compound, space group, system, method, remark, result, lab value
ZnAgY4 (110) surface, "P4/mmm, No. 123", 5.0 Å slab, DFT-LDA, -, density of states within about 0.2 eV of the Fermi level 1.346 states/eV per atom, -
InZnSr4 (110) surface, "P4/mmm, No. 123", 5.6 Å slab, SOGGA, -, density of states within about 0.2 eV of the Fermi level 0.988 states/eV per atom, -
AgAu (001) surface, "Imma, No. 74", 12.1 Å slab, MS-B86bl, -, density of states within about 0.2 eV of the Fermi level 0.315 states/eV per atom, -
Au8Zn2Sn, C2/m, "(110) surface, 7.7 Å film", DFT (PBEsol), -, density of states within about 0.2 eV of the Fermi level 0.321 states/eV per atom, -
Ga3Sr2 (100) surface, "Fdd2, No. 43", 15.6 Å slab, r2SCAN meta-GGA, -, density of states within about 0.2 eV of the Fermi level 0.531 states/eV per atom, -
SbVS4, "P2/m, No. 10", "2D sheet, 2-layer", r2SCAN+rVV10, doubtful, density of states within about 0.2 eV of the Fermi level 0.331 states/eV per atom, -
NiIr3 (110) surface, "Pmmm, No. 47", 8.7 Å slab, HSE06 hybrid DFT, -, density of states within about 0.2 eV of the Fermi level 0.749 states/eV per atom, -
GaCuV2 (010) surface, "P21/m, No. 11", 9.4 Å slab, r2SCAN+rVV10, -, density of states within about 0.2 eV of the Fermi level 0.670 states/eV per atom, -
Mg2Pt4Pd2B, I4/mmm, "(101) surface, 4.6 Å film", DFT (PBEsol), -, density of states within about 0.2 eV of the Fermi level 0.763 states/eV per atom, -
Al3FeZr3Si2 (10-10) surface, "P-62m, No. 189", 11.4 Å slab, DFT (PBEsol), -, density of states within about 0.2 eV of the Fermi level 0.447 states/eV per atom, -
Ru2CoNi2Al5, P4mm, "(110) surface, 6.2 Å film", HSEsol, -, density of states within about 0.2 eV of the Fermi level 0.316 states/eV per atom, -
InAg4 (10-11) surface, "R-3m, No. 166", 5.1 Å slab, r2SCAN+D3(BJ), -, density of states within about 0.2 eV of the Fermi level 0.299 states/eV per atom, -
Ti4C2SSe (11-20) surface, "P-6m2, No. 187", 4.8 Å slab, DFT-LDA, doubtful, density of states within about 0.2 eV of the Fermi level 0.471 states/eV per atom, -
AgAuLa2Mg4 (110) surface, "Amm2, No. 38", 9.9 Å slab, r2SCAN meta-GGA, -, density of states within about 0.2 eV of the Fermi level 0.704 states/eV per atom, -
Al5Co3Ru2 (110) surface, "P4/mmm, No. 123", 8.2 Å slab, r2SCAN meta-GGA, -, density of states within about 0.2 eV of the Fermi level 0.660 states/eV per atom, -
Sn2Au3Ge2, "C2/m, No. 12", -, rev-vdW-DF2, -, density of states within about 0.2 eV of the Fermi level 0.322 states/eV per atom, -
TaMo2, P4/mmm, "(110) surface, 9.0 Å film", HISS, doubtful, density of states within about 0.2 eV of the Fermi level 0.530 states/eV per atom, -
Ca4Ag2InGa, R-3m, "(11-20) surface, 10.4 Å film", DFT (PBEsol), -, density of states within about 0.2 eV of the Fermi level 0.746 states/eV per atom, -
AlCo2Ti (100) surface, "Imm2, No. 44", 4.6 Å slab, DFT (PBEsol), -, density of states within about 0.2 eV of the Fermi level 0.953 states/eV per atom; spin polarisation near the Fermi level -55.34 %; largest spin moment on one atom 0.987 μB, -
ZnHf2C (11-20) surface, "R-3m, No. 166", 4.9 Å slab, DFT-LDA, -, density of states within about 0.2 eV of the Fermi level 0.955 states/eV per atom, -
IrLa3 (100) surface, "Pnma, No. 62", 7.3 Å slab, HSE06 hybrid DFT, -, density of states within about 0.2 eV of the Fermi level 0.862 states/eV per atom, -
Sn2Mn3, "R-3m, No. 166", -, PBEsol+SOC, not the ground state, "density of states within about 0.2 eV of the Fermi level 1.075 states/eV per atom; largest spin moment on one atom 1.367 μB; largest orbital moment on one atom, in size 0.025 μB", "Sn2Mn3 (Pnma): ordered moment 3 μB (powder, for Mn, neutron diffraction at low temperature)"
LaAg2Sn2, I4/mmm, -, HSE12, -, density of states within about 0.2 eV of the Fermi level 0.201 states/eV per atom, -
Ti4TaRu3Cu2, R3m, "(11-20) surface, 4.3 Å film", r2SCAN meta-GGA, -, density of states within about 0.2 eV of the Fermi level 1.040 states/eV per atom, -